MgZnSe2 [P-4m2] by r²SCAN+rVV10 → formation energy -1.12 eV/atom
KSrHg2 [P4/mmm] by r²SCAN → volume 34.0 Å³/atom
GeSe [Cmc21] by an independent-particle absorption spectrum (r²SCAN+rVV10, shifted to HSE06's gap) → birefringence at 589 nm 1.287, refractive index at 589 nm 6.17, computed height of the onset of absorption above the band gap 0.02 eV; vs observed: GeSe (Pnma): refractive index 4.25 (at 589 nm)
TiAl3-type Pd3Tl [I4/mmm] by anisotropic Eliashberg theory in PBEsol, with spin-orbit coupling → superconducting temperature by anisotropic Eliashberg theory, with spin-orbit coupling 0.0 K
Na4SiO4 [P-1] by r²SCAN → volume 12.6 Å³/atom; vs observed: volume 12.71 Å³/atom (diffraction)
BiI3 [C2/m] by HSE → computed band gap 2.55 eV; vs observed: BiI3 (R-3): optical gap 1.81 eV (298 K, absorption edge, 200 um thick, optical transmission)
Sr2Au [I4/mmm] by GGA-PBE → volume 36.4 Å³/atom
CaCuHg2In2 [Pmma] by r²SCAN → density 9.03 g/cm³, energy above competing phases 85 meV/atom, cohesive energy 2.18 eV/atom, states at Fermi level 0.30 per eV per atom
CoPtP [P4/nmm] by phonons alone in PBEsol, at 300 K → mean free path of electrons at 300 K 13.4 nm
chalcopyrite MgGeAs2 by r²SCAN → mean electron effective mass 0.12 m_e
NaNbMoO6 [P1] by r²SCAN → formation energy -2.43 eV/atom
CsSrBiO3 [P-3m1] by r²SCAN → net magnetic moment 0.00 μB/atom
NaTa2Nb2O6 [P4/mmm] by r²SCAN+rVV10 → density 8.04 g/cm³, energy above competing phases 56 meV/atom, cohesive energy 6.92 eV/atom, states at Fermi level 0.19 per eV per atom
La2UO6 [P-3m1] by r²SCAN → static dielectric constant 21.5
CsBi3Se5 [Pnma] by r²SCAN+rVV10 → static dielectric constant 35.4
PbSnF4 [P2/c] by r²SCAN → electronic permittivity 3.56
NaLiHg2 [Fm-3m] by r²SCAN → formation energy -0.28 eV/atom
NaCl-type LiH by r²SCAN+rVV10 → density 0.83 g/cm³, energy above competing phases -128 meV/atom, cohesive energy 2.46 eV/atom; vs observed: density 0.78 g/cm³ (cubic, 298 K), cohesive energy 467.56 kJ/mol (298 K)
ThSeS [Pnma] by HSE → volume 23.6 Å³/atom
2H-MoSeS [P63mc] by r²SCAN+rVV10 → volume 19.5 Å³/atom
BaPdGe [P213] by phonons alone in r²SCAN, at 300 K → mean free path of electrons at 300 K in r2SCAN 10.8 nm
NaLiZn2Bi2 [P-3m1] by r²SCAN → volume 24.3 Å³/atom
CsLi2TlI4 [P-4m2] by r²SCAN → net magnetic moment 0.00 μB/atom
In2AsSeI [Pmn21], start: r²SCAN by G0W0@r²SCAN → least direct gap by G0W0 from r2SCAN 1.74 eV, excess of the least direct gap over the band gap by G0W0 from r2SCAN 0.00 eV
NbS2Cl2 [C2/m] by HSE → computed band gap 2.31 eV; vs observed: band gap 1.89 eV (single crystal, 298 K, indirect, optical absorption)
Ba3Pd2Bi2S [P63/mmc] by r²SCAN, from the Fermi surface → mean plasma frequency 3.40 eV
CdI2-type GeI2 [P-3m1] by rev-vdW-DF2 → density 5.06 g/cm³, energy above competing phases -135 meV/atom
LiBaHS [P4/nmm] by r²SCAN → energy above competing phases 20 meV/atom
BeH2 (101) surface [I-42d], another cut by r²SCAN (remark: may be polar) → surface energy 1.59 J/m2
K7Na3Cl10 [R-3m] by r²SCAN → computed least direct gap 5.54 eV
Li2MnZr2Br12 [P-31m] by r²SCAN+rVV10 → computed least direct gap 2.30 eV
HgAsO3 [P-31m] by r²SCAN+rVV10 → density 6.91 g/cm³, cohesive energy 3.56 eV/atom